{"formula": "BiBrO", "sg": "P4/nmm, No. 129", "case": "same cell size and shape as BiOCl", "xc": "PBE+D3(BJ)", "remark": "without LO-TO splitting", "highest optical phonon frequency at Γ [cm⁻¹]": 455}
{"formula": "Mg₃SSeTe", "sg": "P3m1, No. 156", "xc": "PBEsol", "remark": "without LO-TO splitting", "highest optical phonon frequency at Γ [cm⁻¹]": 351}
{"formula": "CaHfNi₁₀", "sg": "P6/mmm, No. 191", "xc": "PET-OMat-S (machine-learned potential)", "remark": "without LO-TO splitting", "highest optical phonon frequency at Γ [cm⁻¹]": 372}
{"formula": "wurtzite AsGa", "case": "+1.2% strain applied along the [0001] axis", "xc": "GFN1-xTB (tight binding)", "remark": "without LO-TO splitting", "highest optical phonon frequency at Γ [cm⁻¹]": 215, "lab value": "AsGa (P63mc): highest zone-centre phonon = 267 cm⁻¹ (nanostructure, Raman scattering at room temperature)"}
{"formula": "Cd₂SeTe", "sg": "P-4m2, No. 115", "xc": "PBE", "remark": "without LO-TO splitting", "highest optical phonon frequency at Γ [cm⁻¹]": 155}
{"formula": "CaO₂Zn", "sg": "Cm, No. 8", "xc": "MACE-MPA-0 (machine-learned potential)", "remark": "without LO-TO splitting", "highest optical phonon frequency at Γ [cm⁻¹]": 536}
{"formula": "PTa", "sg": "P-6m2, No. 187", "case": "+2.4% biaxial strain parallel to (0001), zero out-of-plane strain", "xc": "r2SCAN", "remark": "without LO-TO splitting", "highest optical phonon frequency at Γ [cm⁻¹]": 347, "lab value": "unstrained PTa (I41md): highest zone-centre phonon = 411 cm⁻¹ (single crystal, Raman at room temperature)"}
{"formula": "GaInP₂", "sg": "P3m1, No. 156", "xc": "PBEsol+D3", "remark": "without LO-TO splitting", "highest optical phonon frequency at Γ [cm⁻¹]": 363, "lab value": "GaInP2 (alloy, F-43m): highest zone-centre phonon = 372 cm⁻¹ (infrared transmission)"}
{"formula": "In2AsSb", "sg": "P-4m2", "xc": "PBE", "remark": "without LO-TO splitting", "highest optical phonon frequency at Γ [cm⁻¹]": 186}
{"formula": "AuNbO₇Se₂", "sg": "Cmcm, No. 63", "xc": "PBE+D3(BJ)", "remark": "without LO-TO splitting", "highest optical phonon frequency at Γ [cm⁻¹]": 888}
{"formula": "cubic O₃SrTi", "sg": "Pm-3m, No. 221", "case": "-2% strain applied along the [110] axis", "xc": "r²SCAN+rVV10", "remark": "without LO-TO splitting", "highest optical phonon frequency at Γ [cm⁻¹]": 572, "lab value": "unstrained O3SrTi (cubic perovskite, Pm-3m): highest zone-centre phonon = 546.1 cm⁻¹ (single crystal, 300 K, FTIR reflectivity)"}
{"formula": "As₃Sb", "sg": "Pm, No. 6", "xc": "PET-OMAD-S (machine-learned potential)", "remark": "without LO-TO splitting", "highest optical phonon frequency at Γ [cm⁻¹]": 211}
{"formula": "KO₆ScTi₂", "sg": "P4/mmm, No. 123", "xc": "r2SCAN", "remark": "without LO-TO splitting", "highest optical phonon frequency at Γ [cm⁻¹]": 851}
{"formula": "AlCoLa₂O₆", "sg": "P4/mmm, No. 123", "xc": "PET-OMat-S (machine-learned potential)", "remark": "without LO-TO splitting", "highest optical phonon frequency at Γ [cm⁻¹]": 654}
{"formula": "4H-CSi", "sg": "P6₃mc, No. 186", "case": "biaxial ε_∥ = -1.2%, (0001) plane", "xc": "PET-OMAD-S+D3(BJ) (machine-learned potential)", "remark": "without LO-TO splitting", "highest optical phonon frequency at Γ [cm⁻¹]": 931, "lab value": "unstrained CSi (3-layer polytype, F-43m): highest zone-centre phonon = 795 cm⁻¹ (Raman)"}
{"formula": "Co₃Ge₂PdSi₂", "sg": "Pm, No. 6", "xc": "SevenNet-l3i5 (machine-learned potential)", "remark": "doubtful: it relaxed to a cell whose proportions differ from the given one's by over 8%; without LO-TO splitting", "highest optical phonon frequency at Γ [cm⁻¹]": 372}